Simulation summary

MnFe2PdCo2 (P2/m) by r2SCAN → volume 12.7 Å³ per atom
Ti4WGe3 (I4/mcm) by r2SCAN → volume 15.7 Å³ per atom
PtPd2Cu (Cmcm) by r2SCAN+D3(BJ) → volume 14.0 Å³ per atom
Cs2ScAgF6 (Fm-3m) by SevenNet-l3i5 (machine-learned potential) → volume 19.0 Å³ per atom
TiCu5Au4 (C2/m) by MACE-MPA-0 (machine-learned potential) → volume 14.9 Å³ per atom
Sc3AsTe (P21/m) by PET-OMat-S (machine-learned potential) → volume 22.8 Å³ per atom
Ag3SiTe4 (Pmn21) by PBEsol → volume 29.3 Å³ per atom
Ba5Nb4O15 (P-3m1) by HSE06 → volume 14.3 Å³ per atom [measured: volume 14.28 Å³/atom (298 K, diffraction)]
V2Rh3 (Immm) by PET-MAD-S 1.6 (machine-learned potential) → volume 13.7 Å³ per atom
zircon-type scandium phosphate by PBEsol → volume 10.5 Å³ per atom [measured: volume 10.50 Å³/atom (diffraction)]
RbScGeBr6 (P312) by PBEsol → volume 35.7 Å³ per atom
Ba2Sr3CaO6 (C2) by MACE-MPA-0 (machine-learned potential) → volume 18.4 Å³ per atom
Cu2HgPbSe4 (Amm2) by r2SCAN → volume 25.7 Å³ per atom
ordered Si2Se0.5S0.5 (P-1) by r2SCAN+rVV10 → volume 22.1 Å³ per atom
NbMoCr2C2 (P4mm) by HISS → volume 10.9 Å³ per atom
ordered Ta0.25Nb0.75W2 (Cm) by PET-OMAD-S (machine-learned potential) → volume 16.3 Å³ per atom